{"formula": "ordered Hf0.75Zr0.25O2", "sg": "#121", "xc": "PBEsol", "average electron effective mass [m_e]": 0.79}
{"formula": "W2SnHfN4O4", "sg": "#8", "xc": "PBE0@PBE", "calculated bandgap energy [eV]": 3.4}
{"formula": "HfTiGeSi3", "sg": "C2", "case": "+1% uniaxial strain along [100], other dimensions held", "xc": "PBEsol", "density of states within about 0.2 eV of the Fermi energy [states/eV per atom]": 0.345, "strain energy [meV per atom]": 1.391, "uniaxial stress σ (positive in tension) [GPa]": 2.829}
{"formula": "Hf2Ti2CrC5", "sg": "R-3m", "case": "+1% biaxial strain in the (0001) plane", "xc": "PBEsol", "calculated bandgap energy [eV]": 0.0}
{"formula": "Pd12CoGd", "sg": "#226", "xc": "PBE+U", "heat of formation [eV/atom]": -0.1}
{"formula": "RbBH8O7", "sg": "P-1", "xc": "PBE+D3(BJ)", "volume [Å³/atom]": 10}
{"formula": "ordered Ga0.5Al0.5N", "sg": "#156", "case": "(0001) plane strained biaxially by -2%", "xc": "PBE", "calculated bandgap energy [eV]": 2.7}
{"formula": "IrSi", "sg": "#59", "case": "under 8 GPa pressure", "xc": "PET-OMAD-S (machine-learned potential)", "volume [Å³/atom]": 13, "experiment": "IrSi (Pnma) at ambient pressure: volume = 13.99 Å³/atom (diffraction)"}
{"formula": "ordered In0.25Ga0.75Se", "sg": "#156", "case": "+1.5% uniaxial deformation along [11-20], cell otherwise fixed", "xc": "PBE0@PBE", "calculated smallest direct gap [eV]": 1.765}
{"formula": "Ti4VCN4", "sg": "R3m", "case": "-1% uniaxial strain along [0001]", "xc": "GFN1-xTB (tight binding)", "volume [Å³/atom]": 9}
{"formula": "Zn2HgCd3Se6", "sg": "#156", "case": "(0001) plane strained biaxially by +1.5%", "xc": "PBE", "ε_⊥ (normal to the (0001) plane) [%]": -1.062}
{"formula": "WS2", "sg": "#205", "case": "under 3 GPa pressure", "xc": "rev-vdW-DF2", "theoretical density [g cm⁻³]": 8.183, "mean distance to the closest neighbouring atom [Å]": 2.407, "minimum W–neighbor distance d_min [Å]": 2.407, "experiment": "WS2 (tungstenite, P63/mmc) at ambient pressure: density = 7.75 g/cm³"}
{"formula": "TiWHf2O8", "sg": "#6", "case": "-2.4% biaxial strain in (001), no Poisson relaxation", "xc": "PW91", "calculated bandgap energy [eV]": 0.0}
{"formula": "InP", "case": "(001) plane strained biaxially by -2%", "xc": "PBE+D4", "reciprocal of the direction-averaged inverse hole effective mass [m_e]": 0.127, "strain energy [meV per atom]": 5.690, "average in-plane stress (σ_xx + σ_yy)/2 (tensile > 0) [GPa]": -1.816, "experiment": "unstrained InP (F-43m): hole mass = 0.4 m_e (298 K)"}
{"formula": "Ga2In2AsSb3", "sg": "#160", "xc": "PBEsol", "heat of formation [eV/atom]": -0.1}
{"formula": "SnSi7", "sg": "Amm2", "case": "-2% biaxial strain in the (001) plane", "xc": "r²SCAN", "wavenumber of the lowest-lying optical phonon at the Brillouin zone centre (negative if imaginary) [1/cm]": 59.21}
{"formula": "TaC", "sg": "#194", "xc": "revPBE", "density of states within about 0.2 eV of the Fermi energy [states/eV per atom]": 0.444}
{"formula": "ZnMg2O3", "sg": "#12", "case": "(001) plane strained biaxially by -1.5%", "xc": "rigid-ion Morse (force field)", "volume [Å³/atom]": 9}
{"formula": "Sn2NiCu2Ag3", "sg": "#6", "case": "(001) plane strained biaxially by -0.75%", "xc": "PET-OMat-S (machine-learned potential)", "strain energy [meV per atom]": 0.648, "average in-plane stress (σ_xx + σ_yy)/2 (tensile > 0) [GPa]": -0.813}
{"formula": "AlIn2N3", "sg": "#36", "xc": "HSE06@PBE", "calculated smallest direct gap [eV]": 1.449}
{"formula": "D023 ZrAl3", "sg": "I4/mmm", "case": "-1% biaxial strain in the (001) plane", "xc": "PBEsol", "unit-cell parameter a [Å]": 3.945, "cell length c [Å]": 17.26, "theoretical density [g cm⁻³]": 4.259, "mean distance to the closest neighbouring atom [Å]": 2.790, "minimum distance from Al to its nearest neighbors [Å]": 2.789, "maximum first-shell Al–neighbour separation r_max [Å]": 3.000, "experiment": "unstrained ZrAl3 (tetragonal, I4/mmm): density = 4.1 g/cm³; unstrained ZrAl3 (I4/mmm): a = 3.999, c = 17.283 Å (diffraction)"}
{"formula": "ordered Al0.5In0.5N", "sg": "#8", "xc": "r2SCAN+D3(BJ)", "mean electronic dielectric constant ε_∞": 5.564, "directionally averaged long-wavelength refractive index": 2.359}
{"formula": "AgYGe", "sg": "#189", "case": "-3% uniaxial deformation along [11-20], cell otherwise fixed", "xc": "SCAN", "remark": "doubtful: the k-mesh, or the interpolation on it, may be too coarse", "density of states within about 0.2 eV of the Fermi energy [states/eV per atom]": 0.122}
{"formula": "Al3PAsSb", "sg": "#156", "case": "+1.5% shear deformation between [0001] and [11-20]", "xc": "PBEsol", "wavenumber of the lowest-lying optical phonon at the Brillouin zone centre (negative if imaginary) [1/cm]": 51.28}